Task: estimate the mBJ result for lead magnesium tin telluride (Pb₂MgSnTe₄) in R3m (+2% biaxial strain in (112̄0), no Poisson relaxation).
Answer: computed minimum direct band gap 1.164 eV

Q: What does evGW0@r2SCAN give for rhombohedral BaTiO3 in R3m (+1.5% uniaxial strain along [11-20], other dimensions held)?
A: The computed minimum direct band gap is 4.804 eV.
Experiment gives unstrained BaTiO3 (tetragonal, P4mm) a smallest direct gap of 3.13 eV (single crystal, 298 K, from k^2 extrapolation, optical absorption edge).

Q: What does MVS give for HfScYMgO₆ in R3 (biaxially strained by -1.2% in the (0001) plane)?
A: The computed minimum direct band gap is 5.481 eV.

Q: What does hybrid DFT (HSE06) give for SrCs₂I₃Cl in Immm (lattice parameters set to Cs₂CaI₃Cl values)?
A: The computed minimum direct band gap is 5.125 eV.

Q: What does vdW-DF-cx give for Ga₃BN₂P₂ in P4̄m2?
A: The computed minimum direct band gap is 0.353 eV.

Q: What does r2SCAN+D4 give for BaHBrCl in Pm (biaxially strained by +0.5% in the (001) plane)?
A: The computed minimum direct band gap is 5.609 eV.

Task: estimate the r2SCAN0 result for Sr3BN3 in P4/mmm.
Answer: computed minimum direct band gap 2.267 eV

Q: What does MN12-SX give for cadmium cyanamide (CdCN₂) in R3̄m (biaxially strained by +0.5% in the (0001) plane)?
A: The computed minimum direct band gap is 3.266 eV.

Task: estimate the HISS result for Y₂OS₂ in Cmc2₁.
Answer: computed minimum direct band gap 4.029 eV

Task: estimate the HSE06+D3(BJ) result for CdI2-type tin diselenide.
Answer: computed minimum direct band gap 1.854 eV and median optical transition energy 4.994 eV
As measured, it has a smallest direct gap of 1.62 eV (CdI2 type (C6), direct transition, optical absorption).

Q: What does r2SCAN+D3(BJ)-ATM give for Ga₄B₃P₇ in R3m?
A: The computed minimum direct band gap is 1.316 eV.

Task: estimate the HSE12s result for lithium lanthanum niobium oxide (LiLa₂NbO₆) in R3.
Answer: computed minimum direct band gap 5.515 eV

Task: estimate the hybrid DFT (HSE06) result for lithium magnesium hafnium selenide (Li₂MgHfSe₄) in P2/m.
Answer: computed minimum direct band gap 1.508 eV and reciprocal of the direction-averaged inverse hole effective mass 0.410 m_0

Q: What does QSGW give for KF2H in P63/mmc?
A: The computed minimum direct band gap is 12.88 eV.

Task: estimate the evGW0@r2SCAN result for AgGaP2Se5S in P1.
Answer: computed minimum direct band gap 1.987 eV

Q: What does DFT (r2SCAN) give for AlB2P3 in P3m1 (at 5 GPa) (remark: doubtful: the gap is so narrow that the bands may be crossed or inverted)?
A: The computed minimum direct band gap is 1.278 eV.

Q: What does DFT (r2SCAN) give for Cs₂GeCl₅I in I4mm (biaxially strained by +0.75% in the (110) plane)?
A: The computed minimum direct band gap is 1.497 eV.

Task: estimate the hybrid DFT (HSE06) result for Ca2TaNO3 in Cmcm.
Answer: computed minimum direct band gap 2.038 eV

Task: estimate the r2SCAN0 result for GaAsS₄ in I4̄ (P = 4.5 GPa).
Answer: computed minimum direct band gap 4.010 eV

Q: What does hybrid DFT (HSE06) give for anatase hafnium oxide (+2% uniaxial deformation along [001], cell otherwise fixed)?
A: The computed minimum direct band gap is 6.391 eV.
Experiment gives unstrained HfO2 (monoclinic, P21/c) a smallest direct gap of 5.61 eV (powder, 300 K, diffuse reflectance).

Q: What does DFT (PBEsol) give for magnesium orthosilicate (Mg₂SiO₄) in P3̄m1 (+2.4% uniaxial strain parallel to [112̄0])?
A: The computed minimum direct band gap is 4.612 eV.
Experimentally, unstrained Mg2SiO4 (forsterite, Pnma) has a band gap of 8.7 eV (300 K, normal-incidence specular reflectance).

Q: What does r2SCAN+D4 give for Bi₄As₂Se₃ in P3̄m1?
A: The computed minimum direct band gap is 0.562 eV.

Task: estimate the DFT (r2SCAN) result for K₂GeCl₆ in I4/m (applied [100]–[001] shear of +3%).
Answer: computed minimum direct band gap 2.454 eV

Task: estimate the HSE12s result for Ag2HgSnS2Se2 in Fmm2.
Answer: computed minimum direct band gap 0.750 eV

Task: estimate the WC result for rhombohedral perovskite potassium niobate.
Answer: computed minimum direct band gap 3.209 eV

Q: What does r2SCAN+rVV10 give for InAl2N3 in I-4m2?
A: The computed minimum direct band gap is 2.188 eV.

Q: What does DSH give for InGa2AlAs4 in Amm2 (-1% uniaxial strain along [100])?
A: The computed minimum direct band gap is 1.381 eV.

Q: What does GW (G₀W₀@PBEsol) give for Ga₂S₂Te in Cc (+3% uniaxial deformation along [100], cell otherwise fixed)?
A: The computed minimum direct band gap is 2.755 eV.

Task: estimate the B3PW91 result for cesium palladium hydride (Cs₂PdH₄) in P4₂/mnm (+3.6% uniaxial deformation along [001], cell otherwise fixed).
Answer: computed minimum direct band gap 4.573 eV

Task: estimate the hybrid DFT (HSE06) result for zinc pyroarsenate (Zn₂As₂O₇) in C2/m.
Answer: computed minimum direct band gap 4.660 eV

Task: estimate the DFT (r2SCAN) result for rubidium lithium indium fluoride (Rb₂LiInF₆) in Fm3̄m.
Answer: computed minimum direct band gap 6.508 eV

Q: What does PBE0 give for NbS2Cl2 in C2/m?
A: The computed minimum direct band gap is 3.150 eV.